Calculated properties

orthorhombic bismuth selenide (Pnma); r2SCAN+D4; volume: 30 Å³ per atom; vs lab value: volume 28.11 Å³/atom (diffraction)
SnPtMnLi (F-43m); r2SCAN meta-GGA; largest atomic moment: 4.09 μB; magnetisation: 0.75 T; size of the spin polarisation at Fermi level: 19 %; lead of parallel spins over the best other order: 43 meV per magnetic atom
Ga4YN5 (Pmn21); r2SCAN meta-GGA; formation energy: -0.8 eV per atom
CsCl-type TcTi, (210) slab; r2SCAN meta-GGA; surface energy: 2.8 J/m²
CoSrP (I41md); r2SCAN meta-GGA; shear modulus: 43 GPa; Young's modulus: 106 GPa
Ca2CuO3 (Immm); r2SCAN meta-GGA; volume: 12 Å³ per atom; vs lab value: volume 12.56 Å³/atom (diffraction)
Zr4HfC4 (P-1); r2SCAN meta-GGA; volume: 14 Å³ per atom
IrCu2O4 (P-1); r2SCAN meta-GGA; density: 8.86 g/cm³; energy above competing phases: 47 meV/atom; cohesive energy: 4.55 eV/atom; states at Fermi level: 0.23 per eV per atom
MnNiCs2O4 (P2); r2SCAN+U; calculated band gap: 0.6 eV
B2Te3S6 (R-3c); r2SCAN meta-GGA; volume: 30 Å³ per atom
GeSe3S (Pmmn); r2SCAN+rVV10; calculated band gap: 0.0 eV
MnSiO4 (I41md); HSE06 hybrid DFT; Young's modulus in HSE06: 442 GPa; shear modulus in HSE06: 178 GPa; bulk modulus: 283 GPa